Compound & Symmetry & Method & Cell volume per atom [Å³/atom] & experimental value \\
\hline
orthorhombic Cd$_4$Se$_2$STe & Pmm2 & Stillinger-Weber (force field) & 28.4 & - \\
rock-salt yttrium monoarsenide & - & GGA-PBEsol & 23.8 & volume = 24.21 Å³/atom (diffraction) \\
monoclinic TiGeSi & P2/c & GGA-PBEsol & 14.7 & - \\
barium strontium hafnium oxide (BaSrHf2O6) & P4/mmm, No. 123 & r²SCAN & 14.3 & - \\